Hf4Ti3IrSi8 in Pm by PBEsol → DOS within ~0.4 eV of EF 0.447 states/eV per atom
alpha-germanium(II) sulfide, freestanding sheet, thickness of 4 layers by HSE06@PBE → electron affinity χ 3.34 eV [measured: GeS (Pnma): electron affinity 4.11 eV (photoemission ionisation energy minus band gap)]